First-principles data

compound	symmetry	case	method	remark	result	observed
Sc<sub>3</sub>SiC	Pm-3m, cubic	-	HSE06 hybrid DFT	-	lowest ω<sub>opt</sub>(Γ) (< 0 if imaginary) 178.9 cm⁻¹	-
Ba2CaPbSe4	P2/m	on the lattice of Ba2CaPbTe4	r²SCAN+rVV10	-	calculated band-gap energy 2.44 eV	-
CaCu2Sn2	C2/m	on the lattice of SrCu2Sn2	DFT (PBEsol)	-	lowest ω<sub>opt</sub>(Γ) (< 0 if imaginary) 90.43 cm⁻¹	-
BiGd<sub>2</sub>O<sub>2</sub>	I4/mmm, tetragonal	+1% uniaxial strain along [001], other dimensions held	DFT (PBEsol)	-	average distance from each atom to its closest neighbor 2.507 Å; shortest Gd nearest-neighbour distance 2.245 Å; maximum first-shell bond length around gadolinium 2.245 Å	-
ilmenite TiNiO<sub>3</sub>	-	-	r2SCAN meta-GGA	not the ground state	mean atomic volume 10.0 Å^3/atom	volume = 10.08 Å³/atom (diffraction)
CuPtF6	R-3	+2% uniaxial strain along [0001]	HSE06 hybrid DFT	-	net magnetization 0.12 μ_B/atom	-
CaBa<sub>2</sub>B<sub>2</sub>O<sub>6</sub>	R-3m, rhombohedral	-	DFT (PBEsol)	-	elastic stiffness c13 56.20 GPa; elastic stiffness c33 83.52 GPa; elastic stiffness c44 17.29 GPa; VRH Poisson's ratio 0.382; longitudinal wave speed c<sub>L</sub> in a polycrystal 4.944 km s⁻¹; S-wave velocity of the polycrystalline material 2.160 km s⁻¹	-
PbGe<sub>8</sub>Si<sub>3</sub>	P3m1, trigonal	+1.5% shear strain between [1-100] and [11-20]	HISS	-	calculated lowest direct band-gap energy E<sub>dir</sub> 0.151 eV	-
HfAg2Zn	Fm-3m	-	HSE06 hybrid DFT	-	K<sub>0</sub> 117 GPa	-
Ga<sub>3</sub>Zn	I4/mmm, tetragonal	-	DFT (PBEsol)	-	DOS within ~0.2 eV of E<sub>F</sub> 0.366 states/eV per atom; ⟨v<sub>F</sub>⟩ 14.66 10⁵ m/s; direction-averaged ω<sub>p</sub> 11.61 eV; basal-plane Drude plasma energy ħω_p 11.84 eV; ω<sub>p</sub> ∥ c 11.15 eV; (ρλ)_avg over directions 5.898 10⁻¹⁶ Ω m²	-
CaZrIr	P4/nmm	-	DFT (PBEsol)	-	DOS within ~0.2 eV of E<sub>F</sub> 1.086 states/eV per atom; G<sub>H</sub> 18.78 GPa; VRH Young's modulus 52.00 GPa; elastic stiffness c11 131.2 GPa; elastic stiffness c12 61.54 GPa; elastic stiffness c13 55.78 GPa	-
wurtzite BeS	P6<sub>3</sub>mc, hexagonal	at 3 GPa	PET-OMat-S (machine-learned potential)	-	lowest ω<sub>opt</sub>(Γ) (< 0 if imaginary) 157.1 cm⁻¹; orientation-averaged phonon thermal conductivity at room temperature 159.1 W/(m K); κ<sub>lat</sub> ⊥ c at room temperature 164.5 W/(m K); lattice thermal conductivity in the c direction at room temperature 148.2 W/(m K); average lattice thermal conductivity of the isotopically pure crystal at room temperature 172.3 W/(m K)	-
D019 GaFe<sub>3</sub>	P6<sub>3</sub>/mmc, hexagonal	-1.6% biaxial strain in the (10-10) plane	MS-B86bl	-	DOS within ~0.2 eV of E<sub>F</sub> 0.565 states/eV per atom; electron spin polarization in an energy window around E<sub>F</sub> -47.53 %; maximum local spin moment 2.328 μB; total energy per atom referenced to zero strain 5.933 meV/atom; average in-plane normal stress (+ tensile, − compressive) -4.756 GPa	unstrained GaFe3 (Fm-3m): ordered moment = 1.5 μB (for Fe, 298 K, site A)
NbTaHf	P3m1, trigonal	-	PET-OMat-S (machine-learned potential)	-	G<sub>H</sub> 41.11 GPa; VRH Young's modulus 112.3 GPa; elastic stiffness c11 199.1 GPa; elastic stiffness c12 132.7 GPa; elastic stiffness c13 98.47 GPa; elastic stiffness c33 204.6 GPa	-
MnPtNi2N	P4/mmm	-	MACE-MPA-0 (machine-learned potential)	-	G<sub>H</sub> 85.50 GPa; VRH Young's modulus 224.6 GPa; elastic stiffness c11 324.3 GPa; elastic stiffness c12 176.4 GPa; elastic stiffness c13 127.4 GPa; elastic stiffness c33 303.8 GPa	-
NiCrBaAs<sub>2</sub>	I-4m2, tetragonal	-	vdW-DF-cx	-	net magnetization 0.40 μ_B/atom	-